Simulation summary

Na3YbF6 (space group P-31c)
functional: r2SCAN
maximum atomic magnetic moment μ_max: 0.96 μB
saturation magnetization: 0.08 T
energy of the lowest non-ferromagnetic order relative to the ferromagnetic state: 0.0 meV per magnetic atom

CuAu-I-type MnIr
functional: r2SCAN
maximum atomic magnetic moment μ_max: 3.42 μB
saturation magnetization: 0.00 T
magnitude of the spin polarization at the Fermi level: 0.0 %
energy of the lowest non-ferromagnetic order relative to the ferromagnetic state: -184.6 meV per magnetic atom

SrCuF4 (space group Cmc21)
functional: r2SCAN
maximum atomic magnetic moment μ_max: 0.74 μB
saturation magnetization: 0.00 T
energy of the lowest non-ferromagnetic order relative to the ferromagnetic state: -24 meV per magnetic atom

Eu2SeF2 (space group P-3m1)
functional: r²SCAN+rVV10
maximum atomic magnetic moment μ_max: 6.70 μB
saturation magnetization: 1.57 T
energy of the lowest non-ferromagnetic order relative to the ferromagnetic state: 1 meV per magnetic atom

MnBe5 (space group P-3m1)
functional: r2SCAN
maximum atomic magnetic moment μ_max: 2.41 μB
saturation magnetization: 0.00 T
magnitude of the spin polarization at the Fermi level: 0.0 %
energy of the lowest non-ferromagnetic order relative to the ferromagnetic state: -44 meV per magnetic atom

Fe3Se4 (triiron tetraselenide) (space group Pmm2)
functional: r2SCAN
maximum atomic magnetic moment μ_max: 3.27 μB
saturation magnetization: 0.00 T
energy of the lowest non-ferromagnetic order relative to the ferromagnetic state: -372 meV per magnetic atom
observed: Fe3Se4 (monoclinic, NiAs type with ordered vacancies, C2/m): saturation magnetisation = 0.101 T (single crystal, 90 K, torque); Fe3Se4 (monoclinic, pseudo NiAs type, C2/m): ordered moment = 2.27 μB (powder, for Fe, 4.2 K, Fe(2) site, 4(i), neutron diffraction)

Mn3CuC (space group Pm-3m)
functional: r2SCAN
maximum atomic magnetic moment μ_max: 3.10 μB
saturation magnetization: 0.00 T
magnitude of the spin polarization at the Fermi level: 0.0 %
energy of the lowest non-ferromagnetic order relative to the ferromagnetic state: -5 meV per magnetic atom

CrMoO4 (space group I4_1md)
functional: r²SCAN+U
maximum atomic magnetic moment μ_max: 2.41 μB
saturation magnetization: 0.73 T
energy of the lowest non-ferromagnetic order relative to the ferromagnetic state: 22.5 meV per magnetic atom

CsV2F7 (space group C2)
functional: r²SCAN+U
maximum atomic magnetic moment μ_max: 1.53 μB
saturation magnetization: 0.00 T
energy of the lowest non-ferromagnetic order relative to the ferromagnetic state: -24 meV per magnetic atom

RbFeZnAs2 (space group I-4m2)
functional: r²SCAN+rVV10
maximum atomic magnetic moment μ_max: 3.25 μB
saturation magnetization: 0.00 T
energy of the lowest non-ferromagnetic order relative to the ferromagnetic state: -391 meV per magnetic atom

Cr2TcO6 (space group P4_2/mnm)
functional: r²SCAN+rVV10
maximum atomic magnetic moment μ_max: 2.17 μB
saturation magnetization: 0.91 T
magnitude of the spin polarization at the Fermi level: 100 %
energy of the lowest non-ferromagnetic order relative to the ferromagnetic state: 17 meV per magnetic atom

Mn2CuH4 (space group Fd-3m)
functional: r2SCAN
maximum atomic magnetic moment μ_max: 2.30 μB
saturation magnetization: 1.22 T
magnitude of the spin polarization at the Fermi level: 30 %
energy of the lowest non-ferromagnetic order relative to the ferromagnetic state: 34 meV per magnetic atom

Mn2CoSn3 (space group Cmmm)
functional: r2SCAN
maximum atomic magnetic moment μ_max: 3.46 μB
saturation magnetization: 0.81 T
magnitude of the spin polarization at the Fermi level: 11 %
energy of the lowest non-ferromagnetic order relative to the ferromagnetic state: 12 meV per magnetic atom

corundum-type V2O3 (space group R-3c)
functional: r2SCAN
maximum atomic magnetic moment μ_max: 1.42 μB
saturation magnetization: 0.00 T
magnitude of the spin polarization at the Fermi level: 0.0 %
energy of the lowest non-ferromagnetic order relative to the ferromagnetic state: -14.9 meV per magnetic atom
observed: ordered moment = 1.2 μB (for V)

trirutile Li2CrF6 (space group P4_2/mnm)
functional: PBE
maximum atomic magnetic moment μ_max: 1.60 μB
saturation magnetization: 0.24 T
magnitude of the spin polarization at the Fermi level: 100 %
energy of the lowest non-ferromagnetic order relative to the ferromagnetic state: 1 meV per magnetic atom

CaGdTi2O6 (space group Pmn21)
functional: r2SCAN
maximum atomic magnetic moment μ_max: 6.83 μB
saturation magnetization: 0.61 T
magnitude of the spin polarization at the Fermi level: 93 %

Mn5Fe2S8 (space group P-4)
functional: r²SCAN+rVV10
maximum atomic magnetic moment μ_max: 4.09 μB
saturation magnetization: 0.19 T
energy of the lowest non-ferromagnetic order relative to the ferromagnetic state: -369 meV per magnetic atom

Ca4Ni2RuC5 (space group C2/m)
functional: r2SCAN
remark: the magnetic order is undecided
maximum atomic magnetic moment μ_max: 0.14 μB
saturation magnetization: 0.02 T
magnitude of the spin polarization at the Fermi level: 11 %

CsKCo2O5 (space group R-3m)
functional: r2SCAN
maximum atomic magnetic moment μ_max: 2.61 μB
saturation magnetization: 0.00 T
energy of the lowest non-ferromagnetic order relative to the ferromagnetic state: -497 meV per magnetic atom

TiCrFe4Si2 (space group I41/amd)
functional: PBE
maximum atomic magnetic moment μ_max: 1.81 μB
saturation magnetization: 0.00 T
energy of the lowest non-ferromagnetic order relative to the ferromagnetic state: -31 meV per magnetic atom

Rb2AgFeCl6 (space group P-3m1)
functional: r²SCAN+U+rVV10
maximum atomic magnetic moment μ_max: 4.06 μB
saturation magnetization: 0.00 T
energy of the lowest non-ferromagnetic order relative to the ferromagnetic state: -7 meV per magnetic atom

CsFeTi2Te2 (space group P4/mmm)
functional: r2SCAN
remark: the magnetic order is undecided
maximum atomic magnetic moment μ_max: 1.95 μB
saturation magnetization: 0.03 T
magnitude of the spin polarization at the Fermi level: 42 %

Co2VAl (space group Fm-3m)
functional: PBE
maximum atomic magnetic moment μ_max: 0.93 μB
saturation magnetization: 0.49 T
magnitude of the spin polarization at the Fermi level: 95 %
energy of the lowest non-ferromagnetic order relative to the ferromagnetic state: 75 meV per magnetic atom
observed: ordered moment = 0.92 μB (for Co), saturation moment per atom = 0.4875 μB

K2AgF6 (space group I4/mmm)
functional: r²SCAN+rVV10
maximum atomic magnetic moment μ_max: 0.37 μB
saturation magnetization: 0.00 T
energy of the lowest non-ferromagnetic order relative to the ferromagnetic state: -3 meV per magnetic atom